Calculations on L12 AuCu3 in Pm-3m with DFT (PBEsol) yield a volume of 13 Å³ per atom. Experimentally, it has a volume of 13.08 Å³/atom (diffraction).

Calculations on a nanosheet of indium monotelluride in R3m, No. 160 (2 layers) with HSE06@PBE yield an electron affinity of 3.8 eV.

With DFT (PBEsol), we obtain for CaSc2ZrO6 in P21/c a shortest distance between two atoms of 1.990 Å.

With DFT (PBE), we obtain for the AlAsBiIn (11-20) surface in R3m, No. 160 (11.2 Å film) a calculated band gap of 0.4 eV.

With HSE06@PBE, we obtain for the GeSi2 (1 0 0) surface in Imm2, No. 44 (7.8 Å film, hydrogen-capped) an ionization potential of 5.0 eV.

With DFT (PBEsol), we obtain for neutral Ta on the Hf site (Ta_Hf) in HfSi2Ta in R-3m, No. 166 (28-atom cell) a mean outward shift of the defect site's first shell of neighbours of -0.056 Å and a largest shift of a host atom of 0.066 Å.

With DFT-LDA, we obtain for SrSbSe2F in P4/nmm (remark: doubtful: it includes the strain energy of another functional's geometry) a formation energy of -1.8 eV per atom.

Calculations on the neutral Ge vacancy (V_Ge) (4-fold site) in C3Ge2Si4Sn in P3m1, No. 156 (30-atom cell, from the pure elements) with revTPSS (remark: doubtful: it includes the strain energy of another functional's geometry) yield a formation energy of 0.0 eV.

With r2SCAN+D3(BJ), we obtain for Se on the S site (Se_S) (site 4 of 4) in ordered W0.25Mo0.75S2 in Pmm2, No. 25 (1 in 16) a calculated widest gap near the Fermi level of 0.968 eV and a calculated gap between filled and empty levels of 0.968 eV.

Calculations on CuAg3I4 in P-43m with GFN1-xTB (tight binding) yield a volume of 34 Å³ per atom.

With DFT (PBEsol), we obtain for As5GaIn5P in P3m1, No. 156 a lattice constant a of 4.230 Å and a lattice constant c of 20.78 Å.

Calculations on the neutral S vacancy (V_S) (next to 3 Ta) in MoS4Ta in P-6m2, No. 187 (24-atom cell, from the pure elements) with PBE+D3(BJ) yield a formation energy of 3.1 eV.

Calculations on the neutral Ge vacancy (V_Ge) in ordered Ge1.5Si1.5N4 in P-6, No. 174 (28-atom cell) with DFT (PBEsol) yield a mean outward shift of the defect site's first shell of neighbours of 0.038 Å and a largest shift of a host atom of 0.177 Å.

Calculations on Ga on the Sn site (Ga_Sn) (next to 4 Si) in GeSiSn in P3m1, No. 156 (1 in 8) with DFT (r2SCAN) yield a lattice constant a of 4.123 Å, a lattice constant c of 10.24 Å, a mean distance from the doped site to its 4 nearest neighbours of 2.421 Å and a change in volume per atom of -2.275 %.

Calculations on a nanosheet of S2Se4Sn3 in Cm, No. 8 (1 layer) with DFT-LDA yield a cleavage energy of 0.2 J/m².

Calculations on GeO3Ti in R-3, No. 148 with r2SCAN+rVV10 yield a lattice constant a of 4.966 Å, a density of 4.054 g/cm³ and a mean spacing of the layers of 6.463 Å.